Calculated properties

We ran r²SCAN+rVV10 on ZrSn(BO3)2 [R-3] and found that its crystal density is 4.53 g/cm3, its ΔE vs. competing phases is 100 meV per atom and its atomization energy per atom is 6.57 eV atom⁻¹.

When the (001) facet of zirconium titanium nitride ZrTiN [Pmmn] is calculated with r2SCAN, the WF is 3.5 eV.

We ran r²SCAN+rVV10 on SrLa5Te8 [I-4] and found that its heat of formation is -1.9 eV atom⁻¹.

When the (11-20) facet of barium niobium sulfide BaNbS3 [P63/mmc] is calculated with r²SCAN+rVV10, the γ_surf is 0.5 J/m².

When Ba2Ca3Al5Si5 [P-6m2] is calculated with r2SCAN, the spin polarization of the current (negative for minority spin) is 0.00 %, the lowest intraband plasma frequency over all polarization directions is 1.82 eV, the largest plasma energy ħω_p along any direction is 3.85 eV, the resistivity–MFP product is 24.6 10⁻¹⁶ Ω m², the best-axis ρλ product is 18.7 10⁻¹⁶ Ω m² and the ρλ along the worst axis is 66.8 10⁻¹⁶ Ω m².

When the strontium lanthanum tantalum oxide Sr2LaTa3O11 [Immm] is calculated with HSE06, the calculated E_g (direct) is 4.72 eV, the crystal density is 7.04 g/cm3 and the ΔE vs. competing phases is 19 meV per atom.

We ran r²SCAN+U+rVV10 on alpha-Fe2O3 [R-3c] and found that its calculated E_g is 2.4 eV. When it is measured, the band gap is 2.0 eV (hematite (corundum type), literature experiment).

When the (0001) facet of potassium vanadium oxide K3V3O8 [P-3m1] is calculated with r²SCAN+U+rVV10, the ionization energy is 4.6 eV.

We ran r2SCAN on KNi3Ge2 [P63/mmc] and found that its net magnetic moment μ is 0.0 μ_B/atom.

We ran r2SCAN on the (011) surface of AgAuTe [C2/m] and found that its γ_surf is 0.3 J/m².

When Ga2GeO5 [P-1] is calculated with derived from HSE06, and from the study of self-trapping (r²SCAN, with the carrier's self-interaction removed), with any spin-orbit correction, the calculated E_g (incl. any SOC shift) − STH level depth is 2.74 eV.

We ran r²SCAN+rVV10 on MgRh2Ge [Fm-3m] and found that its crystal density is 9.16 g/cm3, its ΔE vs. competing phases is -10 meV per atom, its atomization energy per atom is 5.02 eV atom⁻¹ and its density of states at the Fermi energy is 0.26 per eV per atom.

When a neutral copper vacancy defect (Vac(Cu)) in Cu3SbSe4 [I-42m] is calculated with r2SCAN, the net moment change per monovacancy (ΔM_vac) is 0.00 Bohr magnetons.

When the tantalum tungsten boride TaWB2 [Amm2] is calculated with r2SCAN, the heat of formation is -0.6 eV atom⁻¹.

We ran r2SCAN on the tungsten iridium boride W2Ir3B5 [P-6m2] and found that its heat of formation is -0.1 eV atom⁻¹.

We ran r2SCAN on interstitial boron (B(i)) in nickel germanide Ni5Ge2 [P63cm] and found that its volume change on inserting one B atom is 4.0 Å^3 and its M_tot(host cell + one B atom) − M_tot(host cell) is 0.00 Bohr magnetons.

We ran r2SCAN on the barium uranium sulfide Ba3US7 [Imm2] and found that its crystal density is 4.72 g/cm3, its ΔE vs. competing phases is 9 meV per atom and its atomization energy per atom is 4.82 eV atom⁻¹.

When the Pd-Ag compound Pd7Ag2 [P-31m] is calculated with r2SCAN, the K_0 is 163 GPa.

We ran r2SCAN on a dilute Os solute in Nb5B6 [Cmmm] and found that its dissolution energy of osmium is 0.99 eV, its dissolution energy of osmium at saturation is 1.06 eV and its ΔV_rel(Os) is -4.0 Å^3.

We ran an optimally tuned hybrid (PBE-based, with a spin-orbit correction) on scheelite-type YVO4 [I41/a] and found that its offset of the lowest direct gap above the band gap, calculated with the optimally tuned hybrid is 0.00 eV.

We ran r²SCAN+rVV10 on NaSc(SO4)2 [C2/m] and found that its shear modulus is 30 GPa and its Young's modulus is 74 GPa.

When the (001) surface of CuFeO(PO4) [Pnma] is calculated with r²SCAN+U, the ionization energy is 7.0 eV.

When the thallium calcium bromide Tl2Ca3Br8 [C2/m] is calculated with r²SCAN+rVV10, the net magnetic moment μ is 0.0 μ_B/atom.

When skutterudite Sn3Ir2S3 is calculated with r2SCAN, the atomic volume is 21 Å³ per atom.